When HgGa7 [Fm-3m, cubic] is calculated with PET-OMat-S (machine-learned potential), the lowest optical phonon at the zone centre (negative if imaginary) is 24.69 cm⁻¹.
When Co2C [Pnnm, orthorhombic] (ε_biax = -2.25% in the (001) plane) is calculated with DFT (r2SCAN), the lowest optical phonon at the zone centre (negative if imaginary) is 161.3 cm⁻¹.
We ran PET-OMAD-S+D3(BJ) (machine-learned potential) on WAlO4 [C2/m, monoclinic] (biaxially strained by +2% in the (001) plane, cell otherwise fixed) and found that its lowest optical phonon at the zone centre (negative if imaginary) is 160.4 cm⁻¹.
When YScCu2Ga2 [P-3m1] (at 3 GPa) is calculated with DFT (r2SCAN), the lowest optical phonon at the zone centre (negative if imaginary) is 90.09 cm⁻¹.
When RuCo3Ni2 [P3m1, trigonal] is calculated with DFT (PBEsol), the lowest optical phonon at the zone centre (negative if imaginary) is 83.00 cm⁻¹.
When AlScGe2O7 [C2] is calculated with DFT (PBEsol), the lowest optical phonon at the zone centre (negative if imaginary) is 28.60 cm⁻¹, the mean electronic relative permittivity is 3.773 and the long-wavelength refractive index (mean over directions) is 1.942.
We ran MACE-MPA-0 (machine-learned potential) on Ni2CuZn5 [I4/mmm] and found that its lowest optical phonon at the zone centre (negative if imaginary) is 77.82 cm⁻¹.
When Ba2La2O5 [C2/m, monoclinic] (lattice fixed to that of Ba2Y2O5) is calculated with DFT (PBEsol), the lowest optical phonon at the zone centre (negative if imaginary) is 84.62 cm⁻¹.
When V5Mo2 [I4/mmm, tetragonal] is calculated with DFT (PBEsol), the lowest optical phonon at the zone centre (negative if imaginary) is 48.29 cm⁻¹.
In the lab, SnO2 (P42/mnm) shows a thermal conductivity of 0.302 W/(cm K), or 30.2 W/(m K) (ceramic, 310.5 K, 98 wt% SnO2, bulk density 6.56 g/cm3), a thermal conductivity of 55 W/(m K) (rutile, in the basal plane) and a thermal conductivity of 51.4 W/(m K) (tetragonal, single crystal, along c, 298 K, laser flash). We ran DFT (r2SCAN) on rutile SnO2 and found that its lowest optical phonon at the zone centre (negative if imaginary) is 119.1 cm⁻¹, its mean lattice thermal conductivity at 300 K is 43.74 W/(m K), its lattice thermal conductivity across the c axis at 300 K is 36.64 W/(m K), its lattice thermal conductivity along the c axis at 300 K is 57.94 W/(m K) and its mean lattice thermal conductivity at 300 K with a single isotope of each element is 46.27 W/(m K).
We ran DFT (r2SCAN) on HfTi3Mo2Pt2 [I4mm, tetragonal] (ε_biax = +2.4% in the (110) plane) and found that its lowest optical phonon at the zone centre (negative if imaginary) is 62.27 cm⁻¹.
When W2B3 [Imm2, orthorhombic] is calculated with DFT (r2SCAN), the lowest optical phonon at the zone centre (negative if imaginary) is 146.2 cm⁻¹.
We ran r2SCAN+D3(BJ) on InGa3Te2S2 [P3m1, trigonal] (+2.25% [1-100]/[11-20] shear strain) and found that its lowest optical phonon at the zone centre (negative if imaginary) is 19.20 cm⁻¹.
We ran DFT (PBEsol) on Sr3CaCl8 [I4/mmm] and found that its lowest optical phonon at the zone centre (negative if imaginary) is 46.04 cm⁻¹, its mean electronic relative permittivity is 3.066, its long-wavelength refractive index (mean over directions) is 1.751 and its birefringence (extraordinary less ordinary index) is 0.000.
In experiments on unstrained BeTe (F-43m), the refractive index is 2.65 (at 589 nm). In experiments on unstrained BeTe (zinc blende, F-43m), the electronic permittivity is 7 (298 K, infrared reflection). When BeTe [F-43m, cubic] (+2.25% [110]/[001] shear strain) is calculated with DFT (r2SCAN), the lowest optical phonon at the zone centre (negative if imaginary) is 447.2 cm⁻¹, the mean electronic relative permittivity is 6.885 and the long-wavelength refractive index (mean over directions) is 2.624.
Experimentally, unstrained BaTiO3 (P4mm) has a thermal conductivity of 0.048 W/(cm K) (polycrystal, 300 K), a thermal conductivity of 5.5 W/(m K) (in the basal plane, 300 K, steady state) and a thermal conductivity of 4 W/(m K) (along c, 300 K, steady state). When rhombohedral BaTiO3 [R3m, rhombohedral] (-0.8% axial strain in the [1-100] direction) is calculated with DFT (PBEsol), the lowest optical phonon at the zone centre (negative if imaginary) is 112.4 cm⁻¹, the mean lattice thermal conductivity at 300 K is 5.756 W/(m K), the lattice thermal conductivity across the c axis at 300 K is 6.038 W/(m K), the lattice thermal conductivity along the c axis at 300 K is 5.192 W/(m K) and the mean lattice thermal conductivity at 300 K with a single isotope of each element is 5.777 W/(m K).